DFT results

PBEsol predicts that FeCoPtNi (Pmmm) ((001) in-plane biaxial strain of +1%) has a net magnetic moment of 1.39 μB/atom. In experiments on unstrained FeCoPtNi (alloy, Fm-3m), the saturation moment per atom is 1.452 μB (50 K, isothermal magnetization).
HSE06 gives Ba2RuTiO6 (P4/mmm) (remark: doubtful) a net magnetic moment of 0.20 μB/atom.
PBEsol predicts that an isolated sheet of cobaltous iodide (lattice fixed to that of FeI2) has a net magnetic moment of 0.33 μB/atom.
PW91 predicts that Fe3Cu5 (Pmm2) has a net magnetic moment of 0.99 μB/atom.
r2SCAN predicts that Fe2SeTe (P-6m2) (uniaxial [1-100] strain of +3%) has a net magnetic moment of 1.20 μB/atom.
PBE+U predicts that Na2Ti7Mn2O19 (C2/m) has a net magnetic moment of 0.00 μB/atom.
PBE gives iron monoantimonide (P63/mmc) (remark: not the ground state) a net magnetic moment of 0.63 μB/atom.
LDA gives Ca2MnCoO6 (P4/mmm) a net magnetic moment of 0.48 μB/atom.
PBE predicts that NiCd2ZnSe4 (Pm) has a net magnetic moment of 0.21 μB/atom.
r²SCAN+rVV10 predicts that TiNbO4 (P-4m2) has a net magnetic moment of 0.17 μB/atom.
PBEsol gives Ni3Fe (R-3m) (at 12 GPa) a net magnetic moment of 1.02 μB/atom. Experimentally, Fe0.25Ni0.75 (Pm-3m) at ambient pressure has a saturation moment per atom of 1.22 μB (single crystal, 300 K, atomically ordered, volume magnetization).
rev-vdW-DF2 gives Mn2P2S3Se3 (Cm) (-1.5% biaxial strain in the (001) plane, other dimensions held) a net magnetic moment of 0.00 μB/atom.